Compound; Space group; Functional; Remark; Result; expt.
Rb; Im-3m; r2SCAN, at 300 K with vibrations; -; volume 100.1 Å³/atom; volume 87.10 Å³/atom (5 K, diffraction)
Ag2 Mo1 O4; Fd-3m; BEEF-vdW; -; computed least direct gap 2.16 eV; optical gap 3.38 eV (the highest of five samples, the lowest being 3.30 eV, at an unstated temperature, by diffuse reflectance, on a powder)
CoSb3; Im-3; PET-OMat, harmonic, on a structure that the potential relaxed and DFT didn't; without LO-TO splitting; highest zone-center phonon frequency 255 cm-1; highest zone-centre phonon 275 cm⁻¹ (skutterudite, highest infrared-active F_u mode, far-infrared spectroscopy)
Nb2CAs MAX phase; -; revTPSS; -; volume 14.2 Å³/atom; -
orthorhombic LaInO3; Pnma; MS2; -; "lattice constant a 5.939 Å; lattice constant b 8.245 Å; lattice constant c 5.714 Å"; a = 5.941, b = 8.219, c = 5.725 Å (orthorhombic perovskite, single crystal, Pnma setting, on the paper's own axes)
Au3 Y1; Pmmn; r2SCAN+rVV10; -; formation energy -0.75 eV/atom; -
wurtzite GaN; P63mc; r2SCANh; -; electronic permittivity 5.17; electronic permittivity 5.35
As1 I3; R-3; LDA; it relaxed far from the starting structure; computed band gap 1.88 eV; band gap 2.08 eV (293 K, indirect, optical absorption)
Cs1 Gd1 Hg1 Se3; Cmcm; GGA-PBE; -; formation energy -1.26 eV/atom; -
delta-TaN; Fm-3m; rVV10; -; lattice constant a 4.456 Å; a = 4.33 Å (cubic)
Cu2 O5 S2 Sc2 Sr3; I4/mmm; revPBE+D3; -; volume 15.0 Å³/atom; volume 15.42 Å³/atom (diffraction)
La2Hf2O7 pyrochlore; -; LDA; -; lattice constant a 10.621 Å; a = 10.77 Å (pyrochlore)